We ran DFT-PBEsol on trigonal CuFe$_{5}$Se$_{6}$ (P$\bar{3}$m1, trigonal) (-2% uniaxial strain along [11-20]) and found that its density of states within about 0.4 eV of the Fermi level is 0.966 states/eV per atom, its spin polarisation near the Fermi level is -29.78 %, its largest spin moment on one atom is 2.054 μB, its energy relative to the unstrained cell is 3.524 meV/atom and its uniaxial stress, positive in tension is -3.203 GPa. When rhombohedral CoGe (cobalt monogermanide) (R$\bar{3}$m, rhombohedral) is calculated with DFT-PBEsol, the formation energy is -0.09 eV per atom. We ran GW (G0W0@PBE) on rhombohedral Tl$_{3}$SbTe$_{3}$ (R3m, rhombohedral) and found that its computed band gap is 0.54 eV. We ran PET-OMat-S (machine-learned potential) on orthorhombic PbHgSSe (Pmm2, orthorhombic) and found that its volume is 28.5 Å³ per atom. When monoclinic SnSi$_{11}$ (Cm, monoclinic) is calculated with DFT-PBE, the formation energy is 0.06 eV per atom. When trigonal GaAlN$_{2}$ (P3m1, trigonal) (-1.5% uniaxial strain along [11-20]) is calculated with GW (G0W0@PBE), the computed band gap is 4.44 eV. When GeSi2O6 (C222) (at 4 GPa) is calculated with HSE06@PBE, the computed smallest direct gap is 6.623 eV. When tetragonal ReMoO$_{6}$ (P4/mmm, tetragonal) is calculated with CHGNet 0.3.0 (machine-learned potential) (remark: without LO-TO splitting), the highest zone-center phonon is 771 cm⁻¹. We ran DFT-PBE on rhombohedral RuFe$_{3}$Si$_{4}$ (R3, rhombohedral) (remark: without LO-TO splitting) and found that its highest zone-center phonon is 463 cm⁻¹. Experiment gives Au (cubic, Fm-3m) at ambient pressure a = 4.079 Å (300 K). Experiment gives Au (fc cubic, Fm-3m) at ambient pressure a density of 19.3 g/cm³ (293 K). When face-centered cubic gold (at 4 GPa) is calculated with DFT-PBEsol, the lattice constant a is 4.053 Å, the density is 19.65 g/cm³, the mean distance to the nearest neighbour is 2.866 Å, the shortest distance from Au to its first shell of neighbours is 2.866 Å, the longest distance from Au to its first shell of neighbours is 2.866 Å and the change in volume is -2.110 %. Measurements on unstrained BC2N (phase not stated) find a band gap of 2.0 eV. We ran DFT-PBE on orthorhombic BC$_{2}$N (Pmm2, orthorhombic) (+1.5% uniaxial strain along [010]) and found that its computed band gap is 1.71 eV. We ran DFT (r2SCAN) on a sheet of SnPtS4 (+1% uniaxial strain along a shortest lattice vector) and found that its ionization energy is 6.45 eV. When rhombohedral Fe$_{2}$CoNi$_{2}$ (R$\bar{3}$m, rhombohedral) is calculated with DFT-PBEsol, the lattice constant a is 2.462 Å, the lattice constant c is 30.61 Å, the density is 8.928 g/cm³, the mean distance to the nearest neighbour is 2.460 Å, the shortest distance from Fe to its first shell of neighbours is 2.462 Å and the longest distance from Fe to its first shell of neighbours is 2.564 Å. When α-nickel(II) sulfide (P6$_{3}$/mmc, hexagonal) (-2.4% biaxial strain in the (0001) plane) is calculated with PET-OMat-S (machine-learned potential), the lowest optical phonon at the zone centre (negative if imaginary) is 124.4 cm⁻¹. When Fe3Au (Pm-3m) is calculated with DFT-PBEsol, the formation energy is 0.14 eV per atom. When rhombohedral LiInPI (R3m, rhombohedral) is calculated with HSE06@PBE, the computed smallest direct gap is 1.611 eV. When Au3Ag3Bi2 (Pmm2) is calculated with DFT-PBE, the density of states within about 0.2 eV of the Fermi level is 0.348 states/eV per atom. Experimentally, BN (hexagonal (h-BN), P63/mmc) has a smallest direct gap of 6.45 eV (film, doped, 300 K, photocurrent excitation spectroscopy). When w-boron nitride is calculated with GW (G0W0@PBEsol), the computed smallest direct gap is 10.14 eV. We ran DFT (LDA) on a nanosheet of BO$_{2}$N (+0.5% uniaxial strain in its plane, at right angles to a shortest lattice vector) (remark: doubtful) and found that its electron affinity is 7.47 eV. When orthorhombic Zr$_{4}$CN$_{3}$ (Cmmm, orthorhombic) is calculated with DFT (LDA), the density of states within about 0.2 eV of the Fermi level is 0.273 states/eV per atom. We ran PET-MAD-S 1.6 (machine-learned potential) on SrZrZn6Ge3 (P-6) and found that its shear modulus (Hill average) is 44.42 GPa, its Young's modulus (Hill average) is 112.8 GPa, its elastic constant C11 is 154.2 GPa, its elastic constant C12 is 55.16 GPa, its elastic constant C13 is 50.08 GPa and its elastic constant C33 is 120.4 GPa. We ran HSE06@PBE on tetragonal HfZr$_{3}$O$_{8}$ (P$\bar{4}$m2, tetragonal) (-2% uniaxial strain along [110]) and found that its computed band gap is 6.17 eV. We ran PET-MAD-S 1.6 (machine-learned potential) on hexagonal Ag$_{3}$InGa$_{2}$C$_{3}$ (P$\bar{6}$2m, hexagonal) and found that its bulk modulus is 107 GPa. When tetragonal Th$_{2}$AlH$_{4}$ (I4/mcm, tetragonal) is calculated with DFT (r2SCAN), the density of states within about 0.4 eV of the Fermi level is 0.252 states/eV per atom, the shear modulus (Hill average) is 68.07 GPa, the Young's modulus (Hill average) is 166.8 GPa, the elastic constant C11 is 182.7 GPa, the elastic constant C12 is 60.61 GPa and the elastic constant C13 is 51.96 GPa.